Simulation summary

hybrid DFT (HSE06) predicts that CsPdO6I (P312) has an a-axis lattice constant of 5.134 Å, a lattice parameter c of 6.885 Å, a D_calc of 4.884 g/cm3, a mean nearest-neighbor separation of 2.028 Å and a closest atom–atom distance of 1.887 Å.

hybrid DFT (HSE06) predicts that GeGa2O4 (#40) has an a-axis lattice constant of 8.318 Å, a b lattice parameter of 9.876 Å and a lattice parameter c of 5.092 Å.

DFT (r2SCAN) predicts that Mg14InSn (P4/mmm) has an a-axis lattice constant of 6.346 Å and a lattice parameter c of 8.955 Å.

DFT (r2SCAN) predicts that an Al atom occupying a Ge lattice site (4-fold site) in La2Ir4Ge3Si (#21) (1 out of 9) has an a-axis lattice constant of 6.018 Å, a b lattice parameter of 6.008 Å, a lattice parameter c of 10.21 Å, a mean dopant–neighbour distance over the 4 closest atoms of 2.481 Å and a per-atom volume change ΔV/V0 of -0.094 %.

DFT (r2SCAN) predicts that InAlSe2 (#140) has an a-axis lattice constant of 8.257 Å and a lattice parameter c of 6.041 Å.

DFT (r2SCAN) predicts that an O atom occupying a N lattice site (site 2 of 3) in Ti8Al2C3N3 (#156) (O doping level: 11.1%) has an a-axis lattice constant of 3.025 Å, a lattice parameter c of 23.52 Å, a mean dopant–neighbour distance over the 6 closest atoms of 2.205 Å and a per-atom volume change ΔV/V0 of 0.045 %.

DFT (r2SCAN) predicts that a Bi atom occupying a Sb lattice site in Hf10VSnSb4 (#5) (1 out of 8) has an a-axis lattice constant of 12.38 Å, a b lattice parameter of 11.03 Å, a lattice parameter c of 5.611 Å, a mean dopant–neighbour distance over the 10 closest atoms of 3.097 Å and a per-atom volume change ΔV/V0 of 0.512 %.

hybrid DFT (HSE06) predicts that a Mo atom occupying a Mg lattice site in cubic Mg3N2 (1 out of 24) has an a-axis lattice constant of 9.942 Å, a mean dopant–neighbour distance over the 4 closest atoms of 2.201 Å and a per-atom volume change ΔV/V0 of 0.703 %.

DFT (r2SCAN) gives LiFePb2O6 (#146) (remark: doubtful: the cell may not be fully relaxed) an a-axis lattice constant of 5.357 Å and a lattice parameter c of 13.81 Å.

DFT-PBEsol gives Ba3SmInS6 (R-3c) an a-axis lattice constant of 11.95 Å and a lattice parameter c of 13.89 Å. As measured, Ba3SmInS6 (R-3c) has a = 12.063, c = 13.853 Å (153 K, diffraction).

DFT (r2SCAN) gives Ca2AgN (Cmcm) an a-axis lattice constant of 3.563 Å, a b lattice parameter of 18.47 Å, a lattice parameter c of 4.933 Å, a D_calc of 4.134 g/cm3, a mean nearest-neighbor separation of 2.509 Å and a mean N–neighbor distance (6 nearest neighbors) of 2.441 Å.

DFT-PBEsol gives Ti3Pt2Zn (#51) an a-axis lattice constant of 13.47 Å, a b lattice parameter of 2.802 Å and a lattice parameter c of 4.737 Å.

DFT (r2SCAN) gives Cd3ZnS2Te2 (#6) an a-axis lattice constant of 6.103 Å, a b lattice parameter of 4.318 Å and a lattice parameter c of 8.602 Å.

DFT (r2SCAN) predicts that a Ga atom occupying a Cd lattice site (4-fold site) in NaCd4As3 (#166) (1 out of 16) has an a-axis lattice constant of 4.491 Å, a lattice parameter c of 33.51 Å, a mean dopant–neighbour distance over the 4 closest atoms of 2.581 Å and a per-atom volume change ΔV/V0 of -0.423 %.

DFT (r2SCAN) predicts that WFe5Al4 (P4/mmm) has an a-axis lattice constant of 3.049 Å, a lattice parameter c of 13.76 Å, a D_calc of 7.410 g/cm3, a mean nearest-neighbor separation of 2.547 Å and a closest atom–atom distance of 2.528 Å.

DFT (r2SCAN) gives a Sn atom occupying an Al lattice site in YAu2Al3 (#191) (1 out of 18) an a-axis lattice constant of 5.509 Å, a lattice parameter c of 4.281 Å, a mean dopant–neighbour distance over the 8 closest atoms of 2.837 Å and a per-atom volume change ΔV/V0 of 1.354 %.